Simulation summary

Compound; Symmetry; System; experimental value; Method; Volume [Å³ per atom]
Se; Pm-3m; +1.2% (001) biaxial strain; unstrained Se (P21/c): volume = 28.47 Å³/atom (173 K, diffraction); r²SCAN+D3(BJ); 22.2